Compound  Symmetry  Theory  Remark  E_form [eV atom⁻¹]  experiment
monazite lanthanum phosphate  -  BLYP  -  -3.1  formation enthalpy = -1994 kJ/mol (powder, 298 K, oxide melt solution calorimetry)
melilite-type Sr₂CdGe₂OS₆  -  r²SCAN+rVV10  -  -1.4  -
tetragonal barium peroxide  -  HSEsol  -  -2.0  formation enthalpy = -634.2 kJ/mol (298 K, Kubaschewski thermochemical tables)
Na₂SrGeS₄  R3c, no. 161  vdW-DF2  -  -1.3  -
TiNiSb  F-43m  vdW-DF2  -  -0.3  -
NaBa2Cu3S5  C2/m  BEEF-vdW  -  -1.0  -
vacancy-ordered double perovskite rubidium hexabromotellurate  -  HSEsol  -  -1.1  -
Hf₂Au  I4/mmm, no. 139  PBE+D3  -  -0.4  -
LiI  Fm-3m  r²SCANh  -  -1.4  formation enthalpy = -64.6 kcal/mol (NaCl type, 298 K)
demicheleite-(Br) (BiSBr)  Pnma  DFT (PBE)  it relaxed far from the starting structure  -0.6  formation enthalpy = -168 kJ/mol (give or take 0.02, at 298 K, from decomposition pressures)
Li₂In₂SiS₆  Cc, no. 9  RPBE  -  -0.8  -
FeSi-type OsSi  P213  SCAN  -  -0.4  formation enthalpy = -0.338 eV/atom (298 K)
cesium nitrate (CsNO₃)  P3₁, no. 144  vdW-DF2  -  -1.0  formation enthalpy = -506.1 kJ/mol (298.15 K, National Bureau of Standards evaluation of thermochemical measurements)
marcasite-type FeSe2  Pnnm  r²SCAN0  -  -0.2  formation enthalpy = -109 kJ/mol (give or take 0.052, at 298 K)
helvine (Be₃Mn₄Si₃O₁₂S)  -  PBE+D3  D3 may have made this false  -2.3  -
Zr₂Ga  I4/mcm, no. 140  PET-OMat (a learned potential that was trained on PBE), at its own relaxed structure and not DFT's  -  -0.5  formation enthalpy = -160 kJ/mol (give or take 0.022, by direct synthesis calorimetry)
monoclinic perovskite bismuth manganite  C2/c, no. 15  r²SCAN+D3  -  -1.7  -
beta-KBiSe₂  -  HSE06 hybrid DFT  -  -0.8  -
BaSnS₂  P2₁/c, no. 14  HSE06 hybrid DFT  -  -1.4  -
vysotskite (PdS)  P42/m  DFT (PBEsol)  -  -0.4  formation enthalpy = -75 kJ/mol
Ba₂CuTeO₆  C2/m, no. 12  vdW-DF3-opt2  -  -2.0  -
Mg₁₀Si₃O₁₄(OH)₄  Pnn2, no. 34  B3LYP  -  -2.7  Mg10Si3O14(OH)4 (superhydrous B, Pnnm): formation enthalpy = -9328 kJ/mol, or -2.762 eV/atom (298 K, drop-solution calorimetry)
cubic Laves phase YRh₂  -  HSEsol  -  -0.9  formation enthalpy = -196.2 kJ/mol (powder, direct synthesis calorimetry at 1473 K)
LuMnO3  P63cm  r²SCAN0  -  -3.0  -
weissbergite (thallium antimony sulfide)  P-1, no. 2  vdW-DF-cx  -  -0.4  -
Y₂Mo₄O₁₅  P2₁/c, no. 14  r2SCAN meta-GGA  -  -2.6  -
chalcopyrite ZnGeP2  I-42d  r2SCAN meta-GGA  -  -0.3  formation enthalpy = -96.7 kJ/mol
Ag₆Mo₁₀O₃₃  P-1, no. 2  PBE0  it relaxed far from the starting structure  -1.6  -
B2 TiFe  -  BEEF-vdW  -  -0.4  formation enthalpy = -45 kJ/mol (298 K, solution calorimetry in liquid Al)
molybdenum sesquisulfide (Mo₂S₃)  P2₁/m, no. 11  PET-OMATPES (a learned potential that was trained on r²SCAN), at its own relaxed structure and not DFT's  -  -0.8  formation enthalpy = -387 kJ/mol (298 K)
rock-salt indium monotelluride  -  MS2  -  -0.3  InTe (I4/mcm): formation enthalpy = -17.2 kcal/mol (298 K)
B2 ScAu  -  vdW-DF-cx  -  -0.8  formation enthalpy = -152 kJ/mol